First-principles data

formula	symmetry	system	theory	volume [Å³/atom]	observed
TiCuBaO$_4$	I4mm	-	MACE-MPA-0 (machine-learned potential)	13.1	-
CoIrSi	Pm	-	PBEsol	12.0	-
PtNi2	Cmmm	-	MACE-MPA-0 (machine-learned potential)	12.6	-
ordered Sn$_{0.75}$Si$_{0.25}$O$_2$	Immm	+2.25% biaxial strain in the (001) plane	rigid-ion Morse (force field)	11.4	-
Hf$_3$SiO$_8$	Immm	+1.6% uniaxial strain along [010]	PBE	11.6	-
Ga$_5$NP$_2$As$_2$	R3m	-	PBEsol	19.3	-
gallium(III) antimonide	-	+1% biaxial strain in the (001) plane	LDA	28.5	-
zirconium(IV) silicate	Cmmm	-	MACE-MPA-0+D3(BJ) (machine-learned potential)	10.4	ZrSiO4 (I41/amd): volume = 10.94 Å³/atom (diffraction)